La2Sc4As2S (Cm, No. 8)
functional: r2SCAN+D3(BJ)
volume: 24 Å³ per atom

intermetallic CrGa (Pm-3m, No. 221)
functional: r2SCAN-L
volume: 14 Å³ per atom
experiment: CrGa (R-3m): volume 13.78 Å³/atom (diffraction)